At the DFT-r2SCAN level, trigonal AgAuNiSn [P3m1] (pressurized to 10 GPa) shows a volume per atom of 16.1 Å3/atom.
Measurements on unstrained CuGaO2 (Pna21) find a band gap of 1.47 eV (powder, diffuse reflectance absorption edge). According to PBE0, 3R-copper(I) gallium oxide (uniaxially strained by +1.5% along [11-20]) has a computed E_g (direct) of 4.498 eV.
At the DFT-PBEsol level, monoclinic Hf2SnO [Cc] (remark: doubtful: it relaxed to a cell whose proportions differ from the given one's by over 8%; without LO-TO splitting) shows a highest optical phonon frequency at Γ of 532 cm⁻¹.
When unstrained Cu2HgGeS4 (high-temperature orthorhombic, Pmn21) is measured, the band gap is 1.6 eV. At the DFT-HSE06 level, stannite-type Cu2HgGeS4 (uniaxially strained by +2% along [100], zero transverse strain) shows a computed band gap E_g of 1.09 eV.
At the TPSS level, tetragonal CaAgO2 [P4/mmm] shows a volume per atom of 13.1 Å3/atom.
According to DFT-r2SCAN, trigonal LiYbAg2Sb2 [P-3m1] ((0001) in-plane biaxial strain of -3%) has a volume per atom of 21.5 Å3/atom.
At the r2SCAN+D3(BJ) level, monoclinic TiPt2S5Se [Cm] shows a computed E_g (direct) of 0.887 eV.
According to r2SCAN+rVV10, triclinic C32H16B2Co2O8 [P-1] (uniaxially strained by +3.6% along [100], zero transverse strain) (remark: doubtful: the cell isn't fully relaxed) has a σ (uniaxial, tension positive) of 0.386 GPa.
According to B3LYP, monoclinic K2AcBiS4 [P2/m] has a computed E_g (direct) of 3.273 eV.
Measurements on GaTaO4 (P2/c) find a band gap of 4.61 eV (powder, diffuse reflectance). At the DFT-HSE06 level, GaTaO4 [P-421m] shows a computed band gap E_g of 4.07 eV.
At the MACE-MPA-0 (machine-learned potential) level, tetragonal Mn4Ni5 [I4/mmm] (remark: not the ground state) shows a volume per atom of 11.8 Å3/atom.
According to PBEsol+DMFT, FeB-type titanium monosilicide [Pnma] (strained +3% in shear between [010] and [001]) has a max. long-lived d moment (PM state) of 0.076 μB, a largest instantaneous d-shell magnetic moment of 1.638 μB and a quasiparticle mass enhancement factor m*/m_b of 1.138.
At the DFT-r2SCAN level, TiVIr6 [P-6m2] shows a formation energy from the elements of -0.64 eV per atom.
At the DFT-HSE06 level, KOsO3 [Pm-3m] shows a B_0 of 228 GPa.
According to LAK, Ni3HgAl2 [P4/mmm] has a N(E) within ~0.2 eV of E_F of 0.464 states/eV per atom.
According to HSE06+D3, monoclinic LaAlCl6 [C2] (remark: doubtful: two programs disagree under rev-vdW-DF2) has a cell parameter along the c axis of 6.404 Å.
According to MACE-MPA-0 (machine-learned potential), monoclinic MgHg3SeSTe2 [Cm] has a volume per atom of 32.1 Å3/atom.
At the DFT-r2SCAN level, hexagonal WTeO6 [P6/mmm] ((11-20) in-plane biaxial strain of -1.2%) shows a cell parameter a of 7.258 Å, a cell parameter along the c axis of 7.475 Å, a mass per unit volume of 5.905 g/cm^3, an average distance from each atom to its closest neighbor of 1.881 Å, a shortest O–neighbor distance in the first coordination shell of 1.859 Å and a longest O bond length in the first coordination shell of 1.922 Å.
At the DFT-r2SCAN level, cubic TiMo3 [Fm-3m] ((111) in-plane biaxial strain of +3%) shows a volume per atom of 16.0 Å3/atom.
At the MACE-MPA-0 (machine-learned potential) level, orthorhombic In8B2AsPSb8 [C222] (remark: without LO-TO splitting) shows a highest optical phonon frequency at Γ of 366 cm⁻¹.
According to PET-OMat-S (machine-learned potential), trigonal BaBe2CdB2O6F2 [P-3] has a volume per atom of 11.3 Å3/atom.
According to DFT-r2SCAN, Sc2AsSb [Imma] has a mass per unit volume of 5.164 g/cm^3, an average distance from each atom to its closest neighbor of 2.806 Å, a cell parameter a of 8.029 Å, a length of lattice vector b of 11.38 Å and a cell parameter along the c axis of 8.069 Å.
At the r2SCAN+rVV10 level, rhombohedral Pb2Se3 [R-3c] ((0001) in-plane biaxial strain of +1%) shows a computed band gap E_g of 0.00 eV.
At the DFT-HSE06 level, orthorhombic yttrium diselenide [Immm] shows a computed band gap E_g of 1.06 eV.
When U3O8 (C222) is measured, the volume is 15.08 Å³/atom (diffraction). According to DFT-PBEsol, orthorhombic uranium(V,VI) oxide [Cmmm] (relaxed from Cmmm) has a volume per atom of 14.9 Å3/atom.
According to r2SCAN+D3(BJ), orthorhombic V3TeSe [Cmcm] has a cell parameter a of 4.519 Å, a length of lattice vector b of 17.41 Å, a cell parameter along the c axis of 4.541 Å, a mass per unit volume of 6.681 g/cm^3 and an average distance from each atom to its closest neighbor of 2.574 Å.
At the WC level, hexagonal NaCuSe [P6_3/mmc] (remark: without LO-TO splitting) shows a highest optical phonon frequency at Γ of 226 cm⁻¹.
At the MACE-MPA-0 (machine-learned potential) level, monoclinic Ti3Co3NiPtAl2 [Cm] (uniaxially strained by -2.4% along [010]) shows a strain energy of 2.567 meV/atom and a σ (uniaxial, tension positive) of -2.148 GPa.
At the DFT-HSE06 level, Rh2Al2Sn [P-3m1] shows a computed band gap E_g of 0.00 eV.
At the DFT-PBEsol level, a 2D sheet of cesium monoxide shows an electron affinity χ of 1.06 eV.
At the DFT-PBEsol level, rhombohedral Mo3Ru4Zn [R-3m] (remark: without LO-TO splitting) shows a highest optical phonon frequency at Γ of 257 cm⁻¹.
When CuGaSe2 (I-42d) is measured, the volume is 21.76 Å³/atom (293 K, diffraction). At the DFT-r2SCAN level, tetragonal CGSe [P4_2/m] shows a volume per atom of 27.5 Å3/atom.